Calculated properties

crystal  space group  system  lab value  functional  remark  result
CuGa₂O₄  P1̄  -  CuGa2O4 (spinel, Fd-3m): density = 6.17 g/cm³ (X-ray density)  r²SCAN  -  density ρ 5.95 g/cm³; cohesive energy 4.52 eV atom⁻¹
BaLu₂S₄  P2/m  -  BaLu2S4 (Pnma): volume = 24.44 Å³/atom (293 K, diffraction)  r²SCAN  -  volume 27.7 Å³/atom
YPd₂Be₂  P4/mmm  -  -  r²SCAN  -  net spin moment 0.00 μB per atom
Hg₃(SCN)Cl₂  I4/mmm  -  -  r²SCAN  without LO-TO splitting  highest Γ-point phonon frequency 2204 cm^-1
Ca₂YbI₆  P3̄1m  temperature: 300  -  Boltzmann equation in PET-OMat, on a structure that the potential relaxed and DFT didn't  -  proportion of lattice thermal conductivity due to interband phonon tunnelling at 300 K (Boltzmann transport, machine-learned interatomic potential) 11 %; fraction of the scattering of heat-carrying phonons arising from four-phonon (4ph) processes at 300 K in a Boltzmann transport calculation with a machine learning interatomic potential (MLIP) 21 %; MLIP-BTE mean free path Λ50 at 50% thermal conductivity accumulation at 300 K 11.6 nm
Fe₃C  P6₃22  -  -  r²SCAN  -  √⟨v_F²⟩ 3.14 10⁵ m/s; majority-spin plasma frequency squared minus minority-spin plasma frequency squared 8.4 eV²
Ba₅Zn₃Al₂Bi  P6̄m2  -  -  GGA-PBEsol  -  calculated E_gap 0.00 eV
Hg₂BO₃  P1̄  -  -  r2SCAN+D4  -  ΔHf -1.25 eV atom⁻¹